| formula | symmetry | case | experiment | functional | remark | ionization potential [eV] |
|---|---|---|---|---|---|---|
| (100) Ag$_{2}$InGaSe$_{4}$ surface | I$\bar{4}$ | 9.0 Å thick | - | PBE+D3 | - | 5.5 |
| LuNbO$_{4}$ (lutetium niobate) | I4$_{1}$/amd | (110) surface, 10.1 Å thick | - | PBEsol | - | 7.4 |
| CsI | - | (110) film, about 11 Å thick | - | HSEsol | - | 5.9 |
| WMoS3Se | Cm | sheet, 2 layers | - | LDA | doubtful | 5.9 |
| MgSn$_{3}$O$_{4}$ | Amm2 | sheet, 1 ML | - | HSE06@PBE | doubtful | 6.0 |
| zinc-blende SiGe | F-43m | (110) surface, 7.9 Å film, hydrogen-capped | - | r2SCAN | - | 4.7 |
| Si (silicon) | Ia$\bar{3}$ | (001) surface, 10.0 Å thick hydrogen-passivated film | - | rev-vdW-DF2 | - | 4.4 |
| CaF$_{2}$ (calcium fluoride) | - | (010) film, ca. 8 Å thick | - | LDA | - | 8.3 |
| CdTe | - | (10-10) film, about 12 Å thick, with Se for the outermost Te | - | PBEsol | - | 5.5 |
| Ge2N2O | Cmc21 | (010) surface, 5.8 Å film | - | HSE06@PBE | - | 7.3 |
| Ge3Si6C | Cm | (010) surface, 7.5 Å film | - | PBEsol | - | 4.7 |
| (001) rocksalt silver chloride surface | - | 16.3 Å thick | AgCl (Fm-3m): ionisation energy = 6 eV (photoemission threshold) | PBEsol | - | 5.4 |
| GeSi3 | Pmma | (110) surface, 4.1 Å film, hydrogen-capped | - | SCAN | - | 5.9 |
| (11$\bar{2}$0) SnSi$_{3}$ surface | P3m1 | 10.0 Å thick hydrogen-passivated film | - | LAK | - | 4.8 |
| (110) diamond cubic tin surface | - | 9.2 Å thick hydrogen-passivated film | - | PBE | - | 4.5 |
| (11$\bar{2}$0) SrGaSiH surface | P3m1 | 4.2 Å thick | - | r2SCAN | - | 3.9 |
| (111) vacancy-ordered double perovskite cesium tin(IV) iodide surface | - | 20.9 Å thick | Cs2SnI6 (Fm-3m): ionisation energy = 5.94 eV (powder, 300 K, UPS) | PBE | - | 5.7 |
| (11$\bar{2}$0) Al$_{3}$P$_{2}$As surface | P3m1 | 7.8 Å thick | - | LDA | - | 5.8 |
| (11$\bar{2}$0) CdZnTe$_{2}$ surface | R3m | 6.8 Å thick | - | PBEsol+D3(BJ) | - | 5.3 |
| SrH$_{2}$ (strontium hydride) | Fm$\bar{3}$m | (110) surface, 10.4 Å thick | - | LDA | - | 3.4 |
| Bi$_{3}$SbTe$_{6}$ | Cm | sheet, 2 ML | - | PBE+D3(BJ) | doubtful | 4.9 |
| (100) In$_{2}$SeS surface | Pmn2$_{1}$ | 8.1 Å thick | - | PBEsol+D3 | - | 5.3 |
| Ge2SSe | Pmc21 | sheet, 2 layers | Ge2SSe (alloy, Pnma): ionisation energy = 5.6 eV (XPS) | LDA | doubtful | 4.5 |
| InGaS$_{2}$ | P$\bar{3}$m1 | sheet, 1 ML | - | PBE+D3(BJ) | doubtful | 6.5 |
| (100) In$_{2}$GaP$_{2}$As surface | Imm2 | 8.2 Å thick | - | PBEsol | - | 5.1 |
| (11$\bar{2}$0) InGaBAs$_{3}$ surface | P3m1 | 5.9 Å thick | - | PBE | - | 4.8 |
| (110) chalcopyrite InGaP$_{2}$ surface | - | 8.0 Å thick | - | PBE | - | 5.3 |
| Ga3Al2As5 | Imm2 | (100) surface, 6.1 Å film | - | PBE | - | 5.2 |
| BiSbSeTe$_{2}$ | R3m | sheet, 1 ML | - | LDA | doubtful | 5.4 |
| (11$\bar{2}$0) Ge$_{2}$TeSe surface | R3m | 6.1 Å thick | - | PBEsol | - | 4.8 |
| WMoS$_{4}$ | Cm | sheet, 1 ML | - | PBE+D3(BJ) | - | 5.8 |
| (11$\bar{2}$0) ScH$_{2}$Cl surface | P6/mmm | 3.6 Å thick | - | PBE | - | 6.5 |